Computed values

lithium silicofluoride [P321, #150] | r²SCAN+rVV10 (remark: without LO-TO splitting) | highest-frequency Γ mode without LO–TO splitting 807 1/cm
sodium zinc antimonide [P4/nmm, #129], temperature: 300 | Boltzmann equation in PET-MAD (on a structure that the potential relaxed and DFT didn't) | phonon MFP at 50% of cumulative κL at 300 K from the Boltzmann transport equation with an MLIP 7.5 nm
SrRbAs [P4/nmm, #129] | DFT-r2SCAN | V/N 39.7 Å3/atom
magnesium fluorozirconate [Fm3̄m, #225] | DFT-PBEsol | magnetic moment 0.00 μB per atom
Heusler AlHfPd₂ | DFT-r2SCAN | V/N 16.3 Å3/atom
Cs2ZrO3 [Cmcm] | DFT-HSE06 | ion-clamped dielectric constant 3.17 | lowest optical phonon frequency ω_opt(Γ) 37 1/cm | highest phonon frequency at Γ with the non-analytical term correction 736 1/cm
CeLaSi₂ [Pmc2₁, #26] | DFT-r2SCAN | ρ_calc 5.52 g cm⁻³ | energy relative to competing phases 11 meV per atom | cohesive energy (E_coh) 5.08 eV atom⁻¹ | electronic density of states at the Fermi level N(EF) 0.84 per eV per atom
TaSr₂N₃ [C2/c, #15] | DD-r²SCANH with spin-orbit coupling | DD-r²SCANH direct–fundamental gap difference Eg,dir − Eg 0.03 eV
Cs2LiLuBr6 [Fm-3m] | r²SCAN+rVV10 | ΔHf -2.07 eV atom⁻¹
half-Heusler yttrium platinum antimonide | r²SCAN+rVV10 | ρ_calc 9.55 g cm⁻³ | energy relative to competing phases -163 meV per atom | cohesive energy (E_coh) 5.76 eV atom⁻¹
Tl2HgSnSe4 [I-42m] | r²SCAN+rVV10 | magnetic moment 0.00 μB per atom
BiCa₂Cl [R3̄m, #166] | DFT-HSE06 | theoretical direct gap Eg^dir 0.98 eV
calcite-type scandium orthoborate [R3̄c, #167] | DFT-r2SCAN | largest eigenvalue of κ_lat (r2SCAN, phonon BTE, T = 300 K) 18.33 W/mK | MFP below which phonons contribute 50% of κ_lat at 300 K (r²SCAN, BTE) 33.0 nm | isotope-pure κph at T = 300 K, averaged over directions (BTE, r2SCAN) 18.13 W/mK
half-Heusler PtScSb | HSE06+D3 | ΔHf -1.41 eV atom⁻¹
NaLiCdSe2 [P3m1] | DFT-r2SCAN | magnetic moment 0.00 μB per atom
caesium lead iodide [Cmcm, #63] | r²SCAN+rVV10 | ΔHf -1.18 eV atom⁻¹ [experiment: CsPbI3 (Pnma): formation enthalpy -538.9 kJ/mol (solution calorimetry in DMSO)]